We ran WC on orthorhombic ordered Sn0.5Si0.25Ge0.25O2 in Pmmm, #47 and found that its average volume per atom is 11 Å^3/atom.
We ran PBE on Ga3Al2P5 in R3m and found that its average volume per atom is 21 Å^3/atom.
When orthorhombic ordered W0.5Mo0.5Se1.5Te0.5 in Pmn2_1, #31 is calculated with PET-OMat-S+D3(BJ) (machine-learned potential), the average volume per atom is 21 Å^3/atom.
When rhombohedral Sc3BSn in R-3m, #166 is calculated with PW91, the average volume per atom is 20 Å^3/atom. In the lab, Sc3BSn (Pm-3m) shows a volume of 19.10 Å³/atom (diffraction).